With PBEsol, we obtain for H3 In1 O4 Sr1 (P1, no. 1) a net magnetization of 0.00 μ_B/atom.

Calculations on C4 Nb1 Ta3 (R-3m, no. 166) with r²SCAN yield a net magnetization of 0.00 μ_B/atom.

With r²SCAN+rVV10, we obtain for Ba1 Mg1 Si1 (Pnma, no. 62) an average volume per atom of 27.4 A^3/atom. In experiments on Ba1 Mg1 Si1 (P4/nmm), the volume is 27.88 Å³/atom (diffraction).

Calculations on Li1 Pd2 Tc2 (R-3m, no. 166) with r²SCAN yield a theoretical density of 9.70 g/cc, a cohesive energy Ec of 4.60 eV per atom and a Fermi-level density of states of 0.609 per eV per atom.

Calculations on Be1 Ge1 O4 Pb1 (R3, no. 146) with r²SCAN yield a net magnetization of 0.00 μ_B/atom.

With HSE06, we obtain for CsTl3F4 (R3m) a calculated energy band gap of 3.68 eV.

With r²SCAN, we obtain for Sr2PtBr2 (R-3m) a calculated Kane parameter Ep for the transition across the lowest direct bandgap of 2.15 eV and a calculated optical absorption edge minus bandgap of 0.00 eV.

Calculations on cuprostibite (dicopper antimonide) with linear response in PBEsol yield a dimensionless e-ph coupling constant of 0.32.

With the Bethe-Salpeter equation (on r²SCAN's bands), we obtain for K4 S1 Se1 (P4/mmm, no. 123) (gap: HSE06) a S1 exciton binding energy (BSE) of 0.596 eV, an energy of the first bright exciton relative to the lowest singlet exciton of 131 meV, an energy difference ΔE between the first non-dark singlet state and the lowest singlet state of 0.000 meV, a total oscillator strength f_tot of the first bright exciton of 1.06 per nm³ and a lowest bright exciton oscillator strength for optimally polarised light of 3.2 per nm³.

With HSE06, we obtain for ThTaN3 (Pm-3m) a calculated energy band gap of 0.90 eV.

With r²SCAN, we obtain for Cd1 S1 Se2 Si1 (C2221, no. 20) a net magnetization of 0.00 μ_B/atom.

With r²SCAN, of the electrons alone, at long wavelengths, we obtain for scandium(III) selenide (C2/m, no. 12) a refraction index of 2.909 and a Δn of 0.113.